DFT results

Compound & Space group & Case & Theory & Remark & Result & experiment \\
\hline
Li8HfO6 & R-3 & +3.6% biaxial strain in the (0001) plane & PBE & - & hole effective mass (harmonic mean over directions) 1.276 m_0 & - \\
Fe3Co2Ni & P-3m1 & - & SevenNet-0 (machine-learned potential) & - & lowest q = 0 optical phonon frequency ν_opt (minus sign if imaginary) 91.08 cm⁻¹ & - \\
fluorite calcium difluoride & - & - & SevenNet-0 (machine-learned potential) & without LO-TO splitting & highest Γ-point phonon frequency 294 cm⁻¹ & highest zone-centre phonon = 320 cm⁻¹ (fluorite, Raman spectroscopy) \\
Sc8AlInN10 & P2/m & +1.5% biaxial strain in the (001) plane & LDA & - & mean atomic volume 11.0 Å^3/atom & - \\
NbSTe & P6_3mc & on the lattice of MoSTe & PBE+D3(BJ) & - & mean nearest-neighbour (NN) spacing 2.551 Å; mean distance d_avg of the 6 nearest atoms from the Nb site 2.610 Å & - \\
MgPbO2 & P4mm & - & rev-vdW-DF2 & - & mean atomic volume 17.7 Å^3/atom & - \\
InGaSe2 & - & freestanding sheet, +2.4% biaxial strain in its plane & PBE & doubtful & EA 4.83 eV & - \\
TiYAl2O6 & P-3m1 & - & SevenNet-l3i5 (machine-learned potential) & - & mean atomic volume 11.0 Å^3/atom & - \\
CuAu-ordered Ga2PAs & - & - & PET-OMat-S (machine-learned potential) & - & C44 53.88 GPa; Hill-averaged Poisson ratio 0.234; empirically predicted hardness H_V 6.407 GPa; longitudinal wave speed c_L in a polycrystal 5.169 km/s; shear sound speed (polycrystalline) 3.047 km/s; θ_D from the mean sound velocity 357.2 K & - \\
Cr3Te4 & - & sheet & WC & - & mean density of states in a window of roughly ±0.2 eV centred on E_F 0.500 states/eV per atom; spin polarization P close to the Fermi level 93.71 %; highest spin magnetic moment among all atomic sites 3.402 μB & - \\
CuBi & R-3m & on the lattice of CuIn & PBE+SOC & - & mean density of states in a window of roughly ±0.2 eV centred on E_F 0.318 states/eV per atom; Fermi-surface average of v_F 12.54 10⁵ m/s & - \\
Mg2TiGeO6 & R3 & -2.4% biaxial strain in the (10-10) plane & PBE & - & lattice parameter c 13.59 Å; density 4.407 g/cm^3; mean nearest-neighbour (NN) spacing 1.897 Å; shortest center-to-vertex distance in the Mg coordination polyhedron 2.009 Å; d_max from Mg to its first coordination shell 2.205 Å; out-of-plane strain normal to (10-10) 1.810 % & - \\
pyrochlore lutetium dititanate & Fd-3m & at 4 GPa & vdW-DF2 & - & conduction-band effective mass 1.08 m_0 & - \\
NiCuIn & P3m1 & - & r²SCAN & - & formation energy per atom 0.21 eV atom⁻¹ & - \\
B2 ScAg & - & - & r²SCAN & - & mean density of states in a window of roughly ±0.2 eV centred on E_F 0.704 states/eV per atom; Fermi-surface average of v_F 5.282 10⁵ m/s; polycrystalline shear modulus in the Voigt-Reuss-Hill approximation 36.50 GPa; aggregate Young's modulus Y (VRH) 96.37 GPa; C11 121.3 GPa; C12 73.35 GPa & - \\
Rb4MgFe3F12 & C222 & - & r²SCAN & - & total magnetic moment per atom 0.60 μB per atom & - \\